DFT results

crystal & symmetry & lab value & method & bulk modulus K [GPa] \\
\hline
Cu2HgO4 & I4_1/a & - & r²SCAN & 142 \\
KCa2Si3O8(OH) & P-1 & - & r²SCAN & 92 \\
ThNI & R-3m & - & r2SCAN+D4 & 39 \\
CaPd4Au8 & I4/mmm & - & r²SCAN & 127 \\
Nb4InC2As & P-6m2 & - & r²SCAN & 183 \\
SiTe & R3m & - & r2SCAN+rVV10 & 43 \\
Ti3O3N2 & Cmcm & - & r²SCAN & 198 \\
Cd(C5H3O2N2)(N3) & P2_1/c & - & r²SCAN & 12 \\
LiSc3Pt4 & Im-3m & - & r2SCAN+rVV10 & 143 \\
La5Ge4 & Pnma & - & r²SCAN & 56 \\
AlPO4 & I-4 & AlPO4 (berlinite, P3121): bulk modulus = 36 GPa (single crystal, isothermal, K' assumed 4, diamond anvil cell XRD) & r2SCAN+rVV10 & 22 \\
K6Zn4O6(O2) & P-1 & - & r²SCAN & 36 \\
TaV2W2Si10 & C2 & - & r²SCAN & 208 \\
In2V2O7 & Pnma & - & r2SCAN+U & 212 \\
Y5GeTe4 & I4/m & - & r2SCAN+rVV10 & 67 \\
YHf4N6 & C2/m & - & r²SCAN & 207 \\
FeAlTiO5 & Cmc2_1 & - & r2SCAN+U & 201 \\
WCo2B4 & Immm & - & r²SCAN & 333 \\
Mg8V5O16 & P-1 & - & r²SCAN & 151 \\
Ca3Cu4Ge4 & Immm & - & r2SCAN+rVV10 & 78 \\
La3Ag4Al4 & Immm & - & r²SCAN & 67 \\
Tb3Cu2Ge4 & C2/m & - & r²SCAN & 95 \\
CuHg2GaS4 & I-42m & - & r2SCAN+rVV10 & 73 \\
Li2PtIn & F-43m & - & r²SCAN & 81 \\
Nb6RhAu & Pm-3 & - & r²SCAN & 203 \\
Sc2AgSi2 & P4/mbm & - & r²SCAN & 104 \\
Sc5Ga2Sb & Cmcm & - & r2SCAN+rVV10 & 80 \\
LiYF4 & I4_1/a & bulk modulus = 81 GPa (Voigt average of ultrasonic elastic constants) & r²SCAN & 87 \\
Ti12Ga3Ge & Pmmm & - & r²SCAN & 119 \\
NaMgN & P4/nmm & - & r²SCAN & 68 \\
Zr4CuGe & P4/mcc & - & r²SCAN & 119 \\
Pb2IrO6 & Pnnm & - & r²SCAN & 86 \\